DFT results

1. Ga4N3P [P-43m]: r²SCAN+D3(BJ) (remark: doubtful: the gap is so narrow that the bands may be crossed or inverted) calculated smallest direct gap 0.126 eV
2. Bi$_{4}$S$_{3}$Te$_{3}$ [#160]: HSE calculated smallest direct gap 0.541 eV; vs lab value: Bi2Te1.5S1.5 (alloy, R-3m): band gap 0.2 eV (ARPES at 10-80 K)
3. cubic perovskite PbZrO$_{3}$: HSE06@PBE calculated smallest direct gap 3.481 eV
4. Y$_{2}$HfGeO$_{7}$ [#8], uniaxial strain ε = +1.6% along [010]: GGA-PBEsol calculated smallest direct gap 4.360 eV
5. NaNbO3 [R3m], +2.4% biaxial strain in the (0001) plane, other dimensions held: PBE0 calculated smallest direct gap 5.756 eV; vs lab value: unstrained NaNbO3 (Pbcm): smallest direct gap 4.45 eV (295 K, spectroscopic ellipsometry)
6. GeSi6 [R3m], +2% biaxial strain in the (0001) plane: LDA calculated smallest direct gap 0.760 eV
7. Cd6SSe2Te3 [P3m1]: B3LYP calculated smallest direct gap 1.196 eV
8. Al$_{4}$PSb$_{3}$ [#115], +4.5% shear, axes [001] and [110]: HSE06@PBE calculated smallest direct gap 1.270 eV
9. SnSiGeO6 [P1], -4.5% biaxial strain in the (001) plane: HSE06@PBE calculated smallest direct gap 5.057 eV
10. H3TeCCl3 [P21/c], -2% uniaxial strain along [010]: HSE06@PBE calculated smallest direct gap 4.137 eV
11. barium tin oxide (BaSnO$_{2}$), isolated sheet, lattice parameters set to PbSnO$_{2}$ values: r²SCAN+rVV10 calculated smallest direct gap 1.125 eV
12. Sc$_{2}$GeSnO$_{7}$ [#8]: HSE03 calculated smallest direct gap 5.171 eV
13. 10H-SiC [#156], +3.6% biaxial strain in (0001), no Poisson relaxation: HSE06@PBE calculated smallest direct gap 4.076 eV; vs lab value: unstrained SiC (cubic, F-43m): smallest direct gap 6.0 eV (300 K)
14. h-BN [#194], uniaxial strain ε = -1.6% along [11$\bar{2}$0]: GW (G0W0@PBE) calculated smallest direct gap 5.168 eV; vs lab value: BN (hexagonal (layered), P63/mmc): smallest direct gap 6.42 eV (film, 300 K, photocurrent excitation spectroscopy)
15. potassium chloride (KCl): SCAN calculated smallest direct gap 5.879 eV; vs lab value: band gap 8.5 eV (NaCl structure, approximate value)
16. orthorhombic cadmium sulfate [Cmcm, no. 63], on the lattice of CaSO4: r²SCAN+rVV10 calculated smallest direct gap 4.079 eV